We ran DFT-PBEsol on the Fe_Ga defect (site 3 of 3) in rhombohedral Ga₅AlAs₃Sb₃ in R3 (1-in-10 replacement) and found that its unit-cell parameter a is 7.136 Å, its unit-cell parameter c is 20.73 Å, its average of the 4 shortest interatomic distances from the doping site is 2.459 Å and its relative change in volume per atom is -1.228 %. We ran r2SCAN+rVV10 on a 2D sheet of rhombohedral Sb₂STe₂ in R3m (3 layers thick) (remark: doubtful) and found that its work function is 5.80 eV. When Sb2STe2 (R-3m) is measured, the work function is 5 eV (single crystal, (0001) face, two-photon photoemission).